Calculated properties

MnPSe3 [R-3] by r2SCAN+rVV10 → theoretical density 4.58 g/cm³, E_compound − E_competing phases -61 meV per atom, crystal binding energy relative to isolated atoms 3.53 eV atom⁻¹
MnTi4N5 [P4/nmm] by r2SCAN → magnetic moment 0.00 Bohr magnetons per atom
vacancy-ordered double perovskite Cs2TeBr6 [Fm-3m] by HSEsol → theoretical band gap E_g 2.58 eV; vs expt.: optical gap = 2.68 eV (powder, UV-visible absorption)
KNbS3 [Cmc21] by HSE06 → magnetic moment 0.00 Bohr magnetons per atom
Cs2CdGeS4 [C2] by PBE → ΔE_f -0.89 eV atom⁻¹
CsVMo2O8 [P-3m1] by r2SCAN → atomic volume 18.8 Å³ per atom; vs expt.: volume = 18.45 Å³/atom (diffraction)
LiLaCu2O5 [P-1] by r2SCAN+rVV10 → atomic volume 12.7 Å³ per atom
CsCoCl4 [I41/a] by r2SCAN+U → ΔE_f -1.28 eV atom⁻¹
PbB2O3F2 [P-3] by r2SCAN+rVV10 → theoretical density 5.89 g/cm³, E_compound − E_competing phases 90 meV per atom, crystal binding energy relative to isolated atoms 5.80 eV atom⁻¹
K2PdTe2 [Immm] by HSE06 with spin-orbit coupling → ΔE_g (smallest vertical gap minus band gap, HSE06 with SOC) 1.12 eV, SOC-induced band gap narrowing (HSE06) 0.12 eV
NbOF3 [Cmcm] by r2SCAN+rVV10 → theoretical density 4.30 g/cm³, E_compound − E_competing phases -42 meV per atom, crystal binding energy relative to isolated atoms 5.75 eV atom⁻¹
TiNi4P2 [P42/mnm] by a learned potential, which relaxed it where DFT didn't → MLIP equilibrium volume V_0 11.58 Å³ per atom, energy of formation from structural optimisation using only a machine-learning force field -0.705 eV atom⁻¹, energy above the convex hull after relaxation with a machine-learned potential alone 34 meV per atom
Cs2NiTe2 [P-1] by r2SCAN → largest atom-resolved magnetic moment 1.18 Bohr magnetons, volume magnetization μ_0M 0.00 T, min(E_non-FM) − E_FM -28 meV per magnetic atom
Ac2ThO4I2 [I4/mmm] by r2SCAN+rVV10, harmonic → r2SCAN-calculated lowest optical vibrational frequency at Γ (minus sign for imaginary modes) 46 1/cm, ω_max(Γ) (r2SCAN, no LO-TO splitting) 558 1/cm, ω_min at cell-doubling q-points (r2SCAN, negative if imaginary) 15 1/cm, wavenumber of the largest imaginary mode at the r²SCAN level (written as negative, 0 if absent) 0 1/cm, phonon cutoff frequency from r2SCAN 558 1/cm, avg. phonon freq. (DFT, r2SCAN) 219 1/cm
ScNbMn2Ge2 [Pmn21] by PBE → atomic volume 15.8 Å³ per atom
LiAlSe2 [I-42d] by HSEsol → theoretical min. direct gap 3.82 eV, theoretical density 3.49 g/cm³, E_compound − E_competing phases -75 meV per atom; vs expt.: LiAlSe2 (Pna21): band gap = 3.6 eV (powder, optical band gap)